Simulation summary

Task: estimate the DFT (r2SCAN) result for orthorhombic NaY(BH$_{4}$)$_{4}$ (Cmcm).
Answer: electronic band gap at the r2SCAN level without SOC 6.25 eV

Task: estimate the DFT (r2SCAN) result for monoclinic C$_{8}$H$_{6}$Cl$_{2}$Cu$_{2}$N$_{4}$ (P2$_{1}$/c).
Answer: electronic band gap at the r2SCAN level without SOC 0.83 eV

Task: estimate the DFT (r2SCAN) result for orthorhombic Y$_{2}$HfSe$_{5}$ (Pnma).
Answer: electronic band gap at the r2SCAN level without SOC 1.25 eV

Task: estimate the DFT (r2SCAN) result for orthorhombic LiH$_{6}$I (Immm).
Answer: electronic band gap at the r2SCAN level without SOC 5.33 eV

Task: estimate the DFT (r2SCAN) result for monoclinic Cs$_{2}$SnSe$_{3}$ (C2/m).
Answer: electronic band gap at the r2SCAN level without SOC 2.27 eV

Q: What does DFT (r2SCAN) give for monoclinic AlRhCl$_{6}$ (C2)?
A: The electronic band gap at the r2SCAN level without SOC is 2.17 eV.

Task: estimate the DFT (r2SCAN) result for Tl2CaBr4 (Pbam).
Answer: electronic band gap at the r2SCAN level without SOC 3.31 eV

Q: What does DFT (r2SCAN) give for monoclinic BaY$_{2}$Si$_{2}$S$_{8}$ (Cc)?
A: The electronic band gap at the r2SCAN level without SOC is 3.20 eV.

Q: What does DFT (r2SCAN) give for tetragonal Li$_{2}$BaCl$_{4}$ (I$\bar{4}$2d)?
A: The electronic band gap at the r2SCAN level without SOC is 6.29 eV.

Q: What does DFT (r2SCAN) give for cubic Sr$_{2}$BiInO$_{6}$ (Pn$\bar{3}$)?
A: The electronic band gap at the r2SCAN level without SOC is 1.23 eV.

Q: What does DFT (r2SCAN) give for orthorhombic AlSnO(BO$_{3}$) (Pnma)?
A: The electronic band gap at the r2SCAN level without SOC is 3.13 eV.
As measured, it has a band gap of 3.69 eV (powder, UV/Vis diffuse reflectance).

Task: estimate the DFT (r2SCAN) result for rhombohedral CsBi(SO$_{4}$)$_{2}$ (R$\bar{3}$).
Answer: electronic band gap at the r2SCAN level without SOC 5.06 eV